DFT results

Cd<sub>2</sub>HgTe<sub>3</sub> in Pmn2<sub>1</sub>, orthorhombic, (100) surface plane, 9.2 Å thick by sX-LDA → electron affinity 4.16 eV
WHfTe<sub>3</sub>S in Cm, monoclinic by HSE06 → calculated E<sub>g</sub> 0.00 eV
MgZn<sub>5</sub>S<sub>5</sub>Se in P3m1, trigonal, neutral S vacancy (VS) (site 1 of 5), supercell size: 36 atoms, reference: pure elements by PBEsol → formation energy 3.80 eV
K2RuF2Cl4 in C2/m, neutral hydrogen interstitial (H(i)), 36-atom cell by PBEsol → M<sub>tot</sub> per cell 9 μB, largest single-site spin moment (m<sub>max</sub>) 1.243 μB
MgZn2S3 in P63mc by HSE06 → calculated maximum gap around the Fermi energy 3.619 eV, calculated energy of the lowest unoccupied state relative to the highest occupied state 3.619 eV
CaIn<sub>3</sub> in P6<sub>3</sub>/mmc, hexagonal, neutral Ca vacancy (VCa), 24 atoms/cell by PBEsol → DOS within ~0.4 eV of E<sub>F</sub> 0.530 states/eV per atom
ordered Cd<sub>0.25</sub>Zn<sub>0.75</sub>S<sub>0.5</sub>Te<sub>0.5</sub> in Cm, monoclinic, Ga substitutional on Zn (GaZn) (site 6 of 6), 1 out of 12 by HSE06 (remark: doubtful: it includes the strain energy of another functional's geometry) → substitution energy 1.21 eV
MoGe<sub>2</sub> in P6<sub>2</sub>22, hexagonal, (0001) surface plane, 11.2 Å thick by LDA → workfunction 4.62 eV
V5MoMn4 in P4/mmm, (101) surface, 8.5 Å film by HSE06 → DOS within ~0.2 eV of E<sub>F</sub> 0.478 states/eV per atom
InAl<sub>2</sub>NP<sub>2</sub> in Imm2, orthorhombic by HISS → calculated maximum gap around the Fermi energy 2.210 eV, calculated energy of the lowest unoccupied state relative to the highest occupied state 2.210 eV
ordered Hg<sub>0.8</sub>Zn<sub>0.2</sub>Se<sub>0.4</sub>Te<sub>0.6</sub> in Imm2, orthorhombic, (100) surface plane, 6.6 Å thick by r²SCAN → valence band maximum below the vacuum level 5.17 eV
Cs2RbFeF6 in Fm-3m, (110) surface, 13.0 Å film by HSE06 → electron affinity 2.27 eV
Ba2Zn2SiSn in P-6m2, Sr substituting for Ba, 1 in 8 by GAM → DOS within ~0.4 eV of E<sub>F</sub> 0.403 states/eV per atom
TiMnRhGe in F-43m, (110) surface, 12.6 Å film by rev-vdW-DF2 (remark: doubtful: it includes the strain energy of another functional's geometry) → specific surface energy 2.22 J m⁻²
KMnTe<sub>2</sub> in I-4m2, tetragonal, (100) surface plane, 8.5 Å thick by vdW-DF-C09 → workfunction 4.14 eV
Nb<sub>4</sub>N<sub>5</sub> in I4/m, tetragonal by r²SCAN → unit-cell edge length a 6.883 Å, length of lattice vector c 4.276 Å [experimental value: a = 6.853, c = 4.27 Å (powder)]
CaMgSi<sub>2</sub>P<sub>4</sub> in I-4, tetragonal, (100) surface plane, 12.6 Å thick by HSE06 → valence band maximum below the vacuum level 5.77 eV
Ga<sub>3</sub>P<sub>2</sub>As in C2/m, monoclinic, neutral P self-interstitial (P<sub>i</sub>), 36 atoms/cell by r²SCAN → maximum host-atom displacement 1.215 Å
AgIn3 in Pm-3m, neutral Ag-on-In antisite (8-fold site), 24-atom cell by PBEsol (remark: doubtful) → DOS within ~0.4 eV of E<sub>F</sub> 0.397 states/eV per atom
BaCaPb in P4/nmm, tetragonal, (101) surface plane, 13.3 Å thick by HISS → valence band maximum below the vacuum level 3.89 eV
Ca<sub>2</sub>Pt<sub>3</sub>Cu in R-3m, rhombohedral, neutral antisite Ca on the Pt sublattice (CaPt), 24 atoms/cell by TM → DOS within ~0.4 eV of E<sub>F</sub> 0.433 states/eV per atom
MgSbSe<sub>2</sub>I in C2/m, monoclinic by HSEsol → calculated min. direct gap 1.848 eV, directionally averaged hole effective mass (harmonic mean) 0.694 m_0
MgFeIr<sub>2</sub> in Fm-3m, cubic by LDA (remark: doubtful: it includes the strain energy of another functional's geometry) → formation energy from the elements -0.12 eV per atom
ordered Sn<sub>0.3125</sub>Ge<sub>0.6875</sub> in P1, triclinic by HISS → DOS within ~0.4 eV of E<sub>F</sub> 0.036 states/eV per atom